1. Ti$_6$Pt$_7$Ge$_3$As$_4$ (R3, #146), compare: mixture: RPBE V$_{RPBE}$ 19.10 Å³ per atom, RPBE enthalpy of formation ΔH$_f$ at 0 K -0.748 eV atom⁻¹
2. PbGaF$_7$ (Imma, #74): DD-r2SCANH with spin-orbit coupling energy by which the lowest direct gap exceeds the band gap with the DD-r2SCANH functional 0.14 eV
3. Sr4SnSe2S3 (R-3m): r²SCAN shear modulus of elasticity 32 GPa, tensile modulus 80 GPa
4. CuAlTe2 (I-42d): HSE06 net magnetic moment μ 0.00 μB per atom
5. Pd$_3$Pt$_3$Sn$_2$Si (P-62m, #189): r²SCAN ρ$_{calc}$ 13.22 g/cm³, energy of cohesion 5.10 eV atom⁻¹, density of states at the Fermi level 0.18 per eV per atom
6. double perovskite Ca$_3$WO$_6$: r²SCAN average volume per atom 12.8 Å³ per atom [experimental value: volume 12.91 Å³/atom (diffraction)]
7. H$_2$SiCO (P4/m, #83): G₀W₀@r2SCAN, before the exciton calculated G0W0 band gap without excitonic effects 7.16 eV
8. Zr5CSb3 (Pnma): r²SCAN ΔH$_f$ -0.69 eV atom⁻¹
9. TaTe$_4$ (P4/ncc, #130), H interstitial (H$_{i}$): r2SCAN+rVV10 E$_{bind}$ (single H interstitial) -0.97 eV, ΔV on adding one H atom 11.9 Å^3, ΔM$_{tot}$ of the cell on adding one H atom 0.00 μ_B
10. Sr$_2$N (R-3m, #166): r2SCAN+rVV10 net magnetic moment μ 0.00 μB per atom
11. ZrTaC$_2$ (P6$_3$/mmc, #194): r²SCAN ρ$_{calc}$ 10.26 g/cm³, ΔE vs. competing phases 92 meV atom⁻¹, energy of cohesion 8.02 eV atom⁻¹, density of states at the Fermi level 0.56 per eV per atom
12. Ag$_2$CdO$_4$ (310) surface (Fd-3m, #227): r²SCAN surface energy 0.50 J/m²
13. β-MgCl$_2$ (P-3m1, #164): HSE06 calculated minimum vertical gap between the valence and conduction bands 6.99 eV [experimental value: MgCl2 (R-3m): band gap 9.2 eV]
14. B4 Cr1 La1 (#55), (100)-oriented surface: r²SCAN work function 3.72 eV
15. Co$_7$Ge$_4$ (Cm, #8): r²SCAN ΔH$_f$ 0.04 eV atom⁻¹
16. NaSiTe2 (P-1): r2SCAN+rVV10 net magnetic moment μ 0.00 μB per atom